Simulation summary

With rSCAN, we obtain for B2 AlCo (space group Pm-3m, cubic) (pressurized to 6 GPa) a volume of 10.9 Å³/atom. With PET-OMat-S (machine-learned potential), we obtain for intermetallic AuSn₂ (space group I4/mmm, tetragonal) a volume of 24.2 Å³/atom. When AuSn2 (Pbca) is measured, the volume is 23.72 Å³/atom (diffraction). Calculations on scandium ruthenium iridium phosphide (Sc₃RuIr₂P₃) (space group Amm2, orthorhombic) ((010)-plane biaxial strain: +2%) with GGA-PBEsol yield a volume of 15.1 Å³/atom. Calculations on ordered InP₀.₅As₀.₅ (space group P-4m2, tetragonal) (under uniaxial strain of +2% in the [001] direction) with r²SCAN yield a volume of 27.2 Å³/atom. Calculations on ordered Ge₀.₄Si₀.₆ (space group R3m, rhombohedral) with Tersoff (force field) yield a volume of 21.0 Å³/atom. With PBE+D3(BJ), we obtain for In3GaSe3S (space group P3m1) a volume of 27.4 Å³/atom. Calculations on simple cubic Bi with GGA-PBEsol yield a volume of 33.4 Å³/atom. When Bi (R-3m) is measured, the volume is 35.38 Å³/atom (diffraction). With PBEsol+D3, we obtain for β-InSe (space group P63/mmc) a volume of 28.0 Å³/atom. Calculations on titanium tungsten oxide (TiWO₅) (space group I4mm, tetragonal) with PET-MAD-S 1.6+D3(BJ) (machine-learned potential) yield a volume of 17.1 Å³/atom. With PET-OMat-S (machine-learned potential), we obtain for intermetallic TaWAl₆ (space group P4/mmm, tetragonal) a volume of 15.6 Å³/atom. Calculations on HfGeO4 (space group P-4m2) with GGA-PBEsol yield a volume of 10.4 Å³/atom. Experiment gives HfGeO4 (I41/a) a volume of 10.34 Å³/atom (diffraction). With EAM (force field), we obtain for intermetallic Fe₃Pt (space group Pm-3m, cubic) a volume of 11.9 Å³/atom. Calculations on cubic BaO₃Ti (space group Pm-3m, cubic) with GGA-PBEsol yield a volume of 12.7 Å³/atom. In experiments on it, the volume is 12.87 Å³/atom (diffraction). Calculations on lanthanum ruthenium germanide (LaRu₂Ge₂) (space group I4/mmm, tetragonal) ((110)-plane biaxial strain: -2%) with GGA-PBEsol yield a volume of 17.8 Å³/atom. Calculations on tantalum tungsten nitride (Ta₃WN₄) (space group Imm2, orthorhombic) ((010)-plane biaxial strain: +1%) with SevenNet-l3i5 (machine-learned potential) yield a volume of 11.0 Å³/atom. With LDA, we obtain for Ru5Rh (space group P-6m2) a volume of 13.2 Å³/atom. Calculations on chromium nitride (CrN) (space group P6₃/mmc, hexagonal) with PET-OMat-S (machine-learned potential) yield a volume of 8.2 Å³/atom. Experiment gives CrN (Fm-3m) a volume of 8.92 Å³/atom (diffraction). With PET-MAD-S 1.6 (machine-learned potential), we obtain for tungsten molybdenum silicide (W₂MoSi₆) (space group C222, orthorhombic) ((010)-plane biaxial strain: -1%) a volume of 13.1 Å³/atom. Calculations on CNTiW (space group R3m, rhombohedral) (pressurized to 6 GPa) with PET-OMAD-S (machine-learned potential) yield a volume of 9.7 Å³/atom. With GGA-PBEsol, we obtain for magnesium silver antimonide (Mg₁₄AgSb) (space group P-6m2, hexagonal) a volume of 21.7 Å³/atom. With GGA-PBEsol, we obtain for rock-salt BiSc (space group Fm-3m, cubic) a volume of 26.2 Å³/atom. Calculations on ordered InTe₀.₅S₀.₅ (space group Ima2, orthorhombic) with WC yield a volume of 28.3 Å³/atom. Calculations on Mg4HfSiO8 (space group C2/m) with MACE-MPA-0 (machine-learned potential) yield a volume of 11.0 Å³/atom. Calculations on Ni2Si5 (space group P4/mmm) with MACE-MPA-0 (machine-learned potential) yield a volume of 13.6 Å³/atom.